{"formula": "Ba₂Bi", "sg": "I4/mmm, tetragonal", "xc": "PBE+D3(BJ)", "V/N [A^3/atom]": 44.3}
{"formula": "NbPbS₂", "sg": "P6₃/mmc, hexagonal", "xc": "DFT-PBE", "V/N [A^3/atom]": 22.6}
{"formula": "W2CoGa", "sg": "Fm-3m", "xc": "PET-OMat-S (machine-learned potential)", "V/N [A^3/atom]": 14.3}
{"formula": "AgNO₃", "sg": "R3̄c, rhombohedral", "xc": "SevenNet-l3i5 (machine-learned potential)", "V/N [A^3/atom]": 9.7, "expt.": "AgNO3 (Pbca): volume = 12.97 Å³/atom (diffraction)"}
{"formula": "ZnS", "sg": "P6₃mc, hexagonal", "case": "+0.75% uniaxial strain along [0001]", "xc": "Stillinger-Weber (force field)", "V/N [A^3/atom]": 19.8, "expt.": "unstrained ZnS (16-layer polytype, P63mc): volume = 19.78 Å³/atom (diffraction)"}
{"formula": "Ag₂CuIn", "sg": "P6̄m2, hexagonal", "case": "at 4 GPa", "xc": "PET-OMAD-S (machine-learned potential)", "V/N [A^3/atom]": 16.3}
{"formula": "Pb₂Hf₂N₃F₃", "sg": "Pmmm, orthorhombic", "case": "at 8 GPa", "xc": "PET-OMat-S (machine-learned potential)", "V/N [A^3/atom]": 14.3}
{"formula": "SnSi₄C₅", "sg": "P3m1, trigonal", "case": "+0.75% biaxial strain in the (0001) plane", "xc": "MACE-MPA-0 (machine-learned potential)", "V/N [A^3/atom]": 11.8}
{"formula": "NiSi", "sg": "Pmmn, orthorhombic", "xc": "DFT-r2SCAN", "V/N [A^3/atom]": 11.3, "expt.": "NiSi (Pnma): volume = 12.09 Å³/atom (diffraction)"}
{"formula": "Zr₂Si", "sg": "R3̄m, rhombohedral", "xc": "rev-vdW-DF2", "V/N [A^3/atom]": 21.5, "expt.": "Zr2Si (I4/mcm): volume = 19.39 Å³/atom (diffraction)"}
{"formula": "Ba₄FeNiO₈", "sg": "Pc, monoclinic", "case": "+2.25% biaxial strain in the (001) plane", "xc": "CHGNet 0.3.0 (machine-learned potential)", "V/N [A^3/atom]": 18.1}
{"formula": "SrSc2SnO6", "sg": "R32", "case": "at 8 GPa", "xc": "DFT-PBE", "V/N [A^3/atom]": 12.5}
{"formula": "Mg₂Zn₂S₃Se", "sg": "P3m1, trigonal", "xc": "DFT-r2SCAN", "V/N [A^3/atom]": 21.9}
{"formula": "K₂TaNbO₆", "sg": "C2, monoclinic", "xc": "DFT-PBE", "V/N [A^3/atom]": 16.2}
{"formula": "4H-Ge", "sg": "P63/mmc", "case": "+0.75% biaxial strain in the (10-10) plane", "xc": "MACE-MPA-0 (machine-learned potential)", "V/N [A^3/atom]": 23.7, "expt.": "unstrained Ge (Fd-3m): volume = 22.64 Å³/atom (298 K, diffraction)"}
{"formula": "Ag₂BiGaO₄", "sg": "P3̄m1, trigonal", "xc": "DFT (LDA)", "V/N [A^3/atom]": 14.3}